DFT results

compound & space group & method & remark & volume [Å³ per atom] & experiment \\
\hline
gadolinium scandium oxide (GdScO$_{3}$) & Pnma & HSE06 hybrid DFT & - & 12.5 & volume = 12.47 Å³/atom (diffraction) \\
rocksalt EuO & - & r²SCAN0 & - & 16.7 & volume = 17.01 Å³/atom (diffraction) \\
Re-Al compound Re$_{2}$Al & I4/mmm & revPBE & - & 14.6 & - \\
barium strontium titanium oxide (BaSrTi$_{2}$O$_{6}$) & Fm$\bar{3}$m & SCAN & - & 12.3 & - \\
thiospinel ZnCr$_{2}$S$_{4}$ & - & DFT (PBEsol) & - & 17.1 & volume = 17.78 Å³/atom (diffraction) \\
RbOs$_{2}$O$_{6}$ beta-pyrochlore & - & revTPSS & - & 14.6 & volume = 14.34 Å³/atom (2 K, diffraction) \\
chalcopyrite CuInSe$_{2}$ & - & LAK & - & 25.9 & volume = 24.26 Å³/atom (diffraction) \\
Cs-Ti-Bi compound CsTi$_{3}$Bi$_{5}$ & P6/mmm & HSE06 hybrid DFT & - & 31.7 & - \\
strontium iron arsenide (SrFe$_{2}$As$_{2}$) & I4/mmm & r2SCAN meta-GGA & - & 20.0 & volume = 19.04 Å³/atom (diffraction) \\
γ-CuI & - & revPBE+D3 & - & 26.2 & volume = 29.08 Å³/atom (diffraction) \\
bismuth tungsten oxide (Bi$_{2}$WO$_{6}$) & Pca2$_{1}$ & revPBE & - & 15.3 & volume = 13.53 Å³/atom (296 K, diffraction) \\
AsI$_{3}$ & R$\bar{3}$ & r²SCAN+rVV10 & - & 37.7 & volume = 40.19 Å³/atom (diffraction) \\
Re2O7 & P212121 & DFT (PBE) & it relaxed far from the starting structure & 17.1 & volume = 14.38 Å³/atom (diffraction) \\
1T-ZrS2 & P-3m1 & BLYP & it relaxed far from the starting structure & 44.6 & - \\
B2 TiNi & Pm$\bar{3}$m & r2SCAN meta-GGA & - & 13.3 & TiNi (P21/m): volume = 13.69 Å³/atom (diffraction) \\
GdFeO3 & Pnma & PBEsol, at 300 K with vibrations, on the crystal relaxed again in that & - & 11.3 & volume = 11.50 Å³/atom (diffraction) \\